First-principles data

According to HSE06, cubic Ag₃Ge (#221) has a calculated band gap of 0.00 eV.
According to GW (G₀W₀@r²SCAN), monoclinic AlSiTe₃ (#12) (same cell size and shape as InSiTe₃) has a calculated band gap of 1.94 eV.
According to PBEsol, cubic strontium hexaboride (#221) has a calculated band gap of 0.00 eV. Experimentally, SrB6 (Pm-3m) has a band gap of 1.15 eV (cubic hexaboride, single crystal, ARPES).
At the M06 level, Ag2SbGaSe4 (Fmm2) shows a calculated band gap of 1.55 eV.
At the optB88-vdW level, orthorhombic Ga₂Ru₃B₂ (#65) shows a calculated band gap of 0.00 eV.
At the r²SCAN+D3(BJ) level, triclinic C₁₁H₁₃ClN₂O (#2) (under uniaxial strain of +0.5% in the [100] direction) shows a calculated band gap of 3.33 eV.
At the HSE06+D3(BJ) level, monoclinic C₁₀H₁₀F₆IN₂P (#12) ((100) in-plane biaxial strain of -1%) shows a calculated band gap of 4.70 eV.
At the DD-RSH-CAM level, CTe2 (Pa-3) shows a calculated band gap of 2.68 eV.
According to DD-PBE0, cubic SnIrTiLi (#216) (same cell size and shape as LiHfIrSn) has a calculated band gap of 1.22 eV.
At the evGW0@PBEsol level, monoclinic aluminum niobate (#12) (under uniaxial strain of +1.5% in the [010] direction) shows a calculated band gap of 6.13 eV.
At the PBEsol level, monoclinic HgCs₂Se₂ (#12) ((001) in-plane biaxial strain of -1.2%) shows a calculated band gap of 1.57 eV. Measurements on unstrained HgCs2Se2 (Pbam) find a band gap of 2.9 eV (powder, diffuse reflectance).
At the HSE12s+SOC level, triclinic Ti₂HfSi₃ (#2) shows a calculated band gap of 0.00 eV.
At the PBEsol level, PbGeAs2 (I-42d) shows a calculated band gap of 0.00 eV.
According to LDA, orthorhombic NbMg₃N₃ (#63) has a calculated band gap of 0.00 eV.
At the evGW0@r²SCAN level, orthorhombic PdCs₂S₂ (#36) ((100) in-plane biaxial strain of -3.6%) shows a calculated band gap of 2.66 eV.
According to DD-r²SCANH, orthorhombic C₃H₂₀N₄Se₁₀ (#42) has a calculated band gap of 2.84 eV.
At the HSE12s level, Mn5Ir4 (I4/mmm) (at 3 GPa) (remark: not the ground state) shows a calculated band gap of 0.00 eV.
At the r2SCAN level, Zr2CrIr2CuGa2 (P-4m2) shows a calculated band gap of 0.00 eV.
According to PBEsol+DMFT, hexagonal CoReGe (#189) has a calculated band gap of 0.00 eV.
At the HSE06 level, cubic CuRuTaMg (#216) shows a calculated band gap of 0.00 eV.
According to revTPSS, monoclinic TaLaSr₂O₆ (#12) ((001) in-plane biaxial strain of -3%) has a calculated band gap of 3.59 eV.
According to LDA, tetragonal Hf₂Ca₃Se₇ (#139) has a calculated band gap of 0.00 eV.
At the vdW-DF-cx level, orthorhombic Pb₄SSeTe₂ (#65) (remark: doubtful: the gap is so narrow that the bands may be crossed or inverted) shows a calculated band gap of 0.14 eV.
According to HSE06+D3(BJ), α-oxygen (#12) has a calculated band gap of 4.15 eV.